Computed values

Within revPBE, full-Heusler InCo₂Fe is found to have an atomic volume of 14 Å3/atom. In experiments on it, the volume is 11.67 Å³/atom (diffraction). Si₂CN₄ [Aea2, #41] was studied in GFN1-xTB (tight binding), where its atomic volume equals 14 Å3/atom. Ti₈CN₃ [C222, #21] (biaxially strained by +1.2% in the (001) plane) was studied in DFT-r2SCAN, where its atomic volume equals 13 Å3/atom. Pb3SnO [Pm-3m] was studied in optB86b-vdW, where its atomic volume equals 25 Å3/atom. Within DFT (LDA), TaNbC2 [R-3m] is found to have an atomic volume of 11 Å3/atom. Within DFT-PBE, Pb₂Na₂Cl₃I₃ [P4̄m2, #115] (at a pressure of 1 GPa) is found to have an atomic volume of 40 Å3/atom. Within DFT-PBE, BaZrAg2Pb2 [P-62m] (at 2 GPa) is found to have an atomic volume of 26 Å3/atom. Co₇Zr₄Ge₆ [Im3̄m, #229] was studied in DFT-PBE, where its atomic volume equals 14 Å3/atom. CuCo [Cm, #8] was studied in DFT-PBEsol, where its atomic volume equals 11 Å3/atom. Within DFT-PBE, ordered In₀.₅Sc₀.₅N [P4̄m2, #115] is found to have an atomic volume of 15 Å3/atom. Within DFT-r2SCAN, delta′-niobium mononitride [P6₃/mmc, #194] (biaxially strained by -0.5% in the (0001) plane) is found to have an atomic volume of 11 Å3/atom. In experiments on unstrained NbN (P63/mmc), the volume is 10.55 Å³/atom (diffraction). Within DFT-PBE, Sn₃MoS₈ [R3̄m, #166] is found to have an atomic volume of 24 Å3/atom. Fe₄LiNa₃O₈ [C2/m, #12] was studied in PBE+U, where its atomic volume equals 11 Å3/atom. cesium tetrachloroplatinate (Cs₂PtCl₄) [P4/mmm, #123] was studied in DFT-r2SCAN, where its atomic volume equals 37 Å3/atom. Measurements on Cs2PtCl4 (Cmcm) find a volume of 37.50 Å³/atom (diffraction). CuAgAs₂S₂ [Pmn2₁, #31] (biaxially strained by +1% in the (001) plane) was studied in DFT-PBE, where its atomic volume equals 22 Å3/atom. Within r2SCAN+rVV10, GeScSb₃S₇ [P3m1, #156] (ε_[0001] = -1%, uniaxial) is found to have an atomic volume of 23 Å3/atom. Within DFT-PBE, Zn₂CuAg [P4/mmm, #123] (ε_[110] = +3%, uniaxial) is found to have an atomic volume of 15 Å3/atom. Ni₂ZrSrSb₂ [R3m, #160] was studied in BLYP, where its atomic volume equals 24 Å3/atom. zinc metasilicate ilmenite was studied in SevenNet-0 (machine-learned potential), where its atomic volume equals 9 Å3/atom. Experiment gives ZnSiO3 (C2/c) a volume of 11.05 Å³/atom (diffraction). Hf₂PbBaO₆ [P4/mmm, #123] (biaxially strained by +0.75% in the (110) plane) was studied in MACE-MPA-0 (machine-learned potential), where its atomic volume equals 15 Å3/atom. ZrTiCl8 [P2] was studied in DFT (LDA), where its atomic volume equals 23 Å3/atom. Within PET-OMat-S (machine-learned potential), AlB3N3P [Cm] (-1.5% uniaxial strain along [001]) is found to have an atomic volume of 9 Å3/atom. wurtzite boron nitride (biaxially strained by +1.5% in the (0001) plane) was studied in DFT-r2SCAN, where its atomic volume equals 6 Å3/atom. In experiments on unstrained BN (F-43m), the volume is 5.91 Å³/atom (diffraction). Within DFT-PBE, Co₃PtGeSi₃ [Pm, #6] is found to have an atomic volume of 13 Å3/atom. AlGaIn₂Se₆ [P6̄m2, #187] was studied in vdW-DF-C09, where its atomic volume equals 25 Å3/atom. silver(I) selenide (Ag₂Se) [P2₁2₁2₁, #19] (biaxially strained by +0.75% in the (001) plane) was studied in DFT-PBEsol, where its atomic volume equals 19 Å3/atom. Experiment gives unstrained Ag2Se (P212121) a volume of 19.80 Å³/atom (diffraction). Cs2Pb2Cl3Br3 [P-4m2] (+1% biaxial strain in the (001) plane) was studied in DFT-PBE, where its atomic volume equals 41 Å3/atom. Within rigid-ion Morse (force field), Mg3ZnO4 [Cmmm] is found to have an atomic volume of 9 Å3/atom. Within DFT-PBE, Al₄TeSe₂S [Cm, #8] is found to have an atomic volume of 25 Å3/atom. Within PBE+D3(BJ), PtSTe [P3m1, #156] is found to have an atomic volume of 20 Å3/atom. Within DFT-PBE, rock-salt SnTe [Fm-3m] is found to have an atomic volume of 33 Å3/atom. When it is measured, the volume is 31.11 Å³/atom (diffraction). AlSnAsSe [P4/mmm, #123] was studied in DFT-r2SCAN, where its atomic volume equals 22 Å3/atom.